Within PBE+D3(BJ), ZrCl4 [P2/c] is found to have a calculated minimum direct band gap of 3.603 eV.
α-SnSe [Pnma] (-1.2% biaxial strain in the (100) plane) was studied in PBEsol, where its calculated minimum direct band gap equals 0.485 eV. In the lab, unstrained SnSe (orthorhombic, Pnma) shows a smallest direct gap of 1.2 eV (300 K).
Within r2SCAN, FePdAs2Se2 [P21] is found to have a calculated minimum direct band gap of 0.697 eV.
ordered Cd0.5Zn0.5O [P3m1] was studied in BLYP (remark: doubtful: the gap is so narrow that the bands may be crossed or inverted), where its calculated minimum direct band gap equals 0.126 eV.
Within PBE, PbTi2SnO6 [P4/mmm] is found to have a calculated minimum direct band gap of 1.313 eV.
Within PBEsol, wurtzite aluminum nitride (+1.6% axial strain in the [11-20] direction) is found to have a calculated minimum direct band gap of 3.995 eV. Measurements on unstrained AlN (wurtzite, P63mc) find a band gap of 6.0 eV (300 K).
Within GW (G₀W₀@PBE), zinc-blende ScN [F-43m] (at 4.5 GPa) is found to have a calculated minimum direct band gap of 3.512 eV. Experimentally, ScN (rock-salt, Fm-3m) at ambient pressure has a smallest direct gap of 2.1 eV.
In3P2As [Pmm2] ((001) plane strained biaxially by +2%, remaining dimensions unchanged) was studied in r2SCAN, where its calculated minimum direct band gap equals 0.418 eV.
Within GW (G₀W₀@PBE), thallium lead iodide [Pm-3m] is found to have a calculated minimum direct band gap of 2.056 eV. In the lab, TlPbI3 (Cmcm) shows a band gap of 2.25 eV (single crystal).
In3GaTe2Se2 [F222] (+2% uniaxial strain along [001], other dimensions held) was studied in r2SCAN, where its calculated minimum direct band gap equals 0.286 eV.
Within HSE06, GeSiO4 [C2221] (+3% biaxial strain in the (001) plane) is found to have a calculated minimum direct band gap of 6.240 eV.
Within LDA, InBP2 [P-4m2] (biaxial ε∥ = +2%, (001) plane) is found to have a calculated minimum direct band gap of 0.421 eV.
ordered Ge0.375Si0.625 [Amm2] was studied in HSE06@PBE, where its calculated minimum direct band gap equals 1.143 eV.
Within PW91, CdLu2S4 [Fd-3m] (in the MgLu2S4 lattice) is found to have a calculated minimum direct band gap of 0.893 eV. When unstrained CdLu2S4 (Fd-3m) is measured, the band gap is 2.5 eV (powder, 300 K, optical).
Within HSE06@PBE, a free-standing 2D crystal of molybdenum ditelluride is found to have a calculated minimum direct band gap of 1.487 eV.
cubic perovskite cesium calcium bromide [Pm-3m] (pressurized to 3 GPa) was studied in PBE, where its calculated minimum direct band gap equals 4.933 eV.